A sheet of zinc chloride was studied in WC, where its hole conductivity effective mass (directional harmonic mean) equals 1.138 m_0 and its mean in-plane stiffness (2D Young's modulus) equals 40.90 N/m. Within PBEsol, Pb6PAs3 (R-3m) (+1.5% biaxial strain in the (0001) plane, other dimensions held) is found to have an E_strain of 3.934 meV per atom and an average in-plane normal stress (+ tensile, − compressive) of 1.279 GPa. WMoTe4 (Pmmn) was studied in PBE (remark: doubtful: the k-points may have missed a band edge, or a crossing of bands), where its electron band mass equals 0.55 m_0. RuCu2Al6 (I4/mmm) (P = 4.5 GPa) was studied in LDA, where its DOS within ~0.2 eV of E_F equals 0.407 states/eV per atom. cadmium sulfide (P6_3mc) was studied in PET-OMAD-S (machine-learned potential), where its average volume per atom equals 24.7 Å^3/atom. Experiment gives CdS (F-43m) a volume of 24.81 Å³/atom (diffraction). InGa3Al2N6 (Cm) (under +3.38% shear between [100] and [010]) was studied in PBE, where its E_strain equals 4.081 meV per atom and its shear stress equals 3.215 GPa. W3GeSi5 (Fmm2) was studied in PET-MAD-S 1.6 (machine-learned potential), where its average volume per atom equals 13.6 Å^3/atom. Ti2VCN2 (P-3m1) was studied in PET-OMat-S (machine-learned potential), where its softest optical mode frequency at q = 0 (negative if unstable) equals 151.8 cm-1. Within LDA, SrSn2O3 (P4/nmm) is found to have a softest optical mode frequency at q = 0 (negative if unstable) of 24.74 cm-1. Within r2SCAN+rVV10, InAlO3 (R3m) (remark: doubtful) is found to have a hole conductivity effective mass (directional harmonic mean) of 1.495 m_0. Within PET-OMAD-S (machine-learned potential), Sn3C2Ge (P3m1) is found to have a softest optical mode frequency at q = 0 (negative if unstable) of 52.52 cm-1. tetragonal CsO2 (I4/mmm) was studied in LDA (remark: without LO-TO splitting), where its maximum zone-center phonon frequency (no LO-TO splitting) equals 1204 cm-1. Experiment gives it a highest zone-centre phonon of 1134 cm⁻¹ (powder, 295 K, Raman). Within r2SCAN+D3(BJ), Al2PAs (R3m) ((0001) biaxial strain, ε = +1%) is found to have a calculated direct band gap of 2.619 eV. PtPdNi2Ge4 (Pm) was studied in LDA (remark: doubtful: it includes the strain energy of another functional's geometry), where its E_f equals -0.44 eV/atom. Within LDA, SrPbTi2S6 (P4/mmm) is found to have a DOS within ~0.2 eV of E_F of 0.299 states/eV per atom. Within PBEsol, Sc2GaN3 (Immm) (+2.4% uniaxial strain along [100]) is found to have a distance from Ga to its farthest first-shell neighbor of 2.214 Å and an average transverse strain of -0.500 %. Within PBE+D3, Al2AsSbO8 (P222) (on the lattice of Al2AsPO8) is found to have an electron band mass of 0.52 m_0. TaWMoP3 (P3m1) (ε_[0001] = +4.5%, uniaxial) was studied in revPBE (remark: doubtful: the k-mesh, or the interpolation on it, may be too coarse), where its DOS within ~0.2 eV of E_F equals 0.421 states/eV per atom. Within MACE-MPA-0 (machine-learned potential), HfPtSi (F-43m) (remark: without LO-TO splitting) is found to have a maximum zone-center phonon frequency (no LO-TO splitting) of 274 cm-1. ZrSi2-type hafnium digermanide ((001) biaxial strain, ε = -0.5%) was studied in LAK, where its DOS within ~0.2 eV of E_F equals 0.262 states/eV per atom. Within PET-OMAD-S+D3(BJ) (machine-learned potential), SrHgPBr (Pmm2) (ε_[001] = -1%, uniaxial) is found to have an average volume per atom of 26.5 Å^3/atom. Within PBEsol, BaCuF2Cl2 (R-3m) is found to have a maximum site-projected spin moment of 0.465 μ_B. Al2GaAs3 (I-4m2) was studied in HSE06@PBE, where its calculated E_gap equals 2.02 eV. Within rev-vdW-DF2, PbSrTi2O6 (P4/mmm) (under +1.5% shear between [110] and [001]) is found to have a calculated E_gap of 1.84 eV. Experimentally, Pb0.5Sr0.5TiO3 (alloy) has an optical gap of 3.55 eV (film).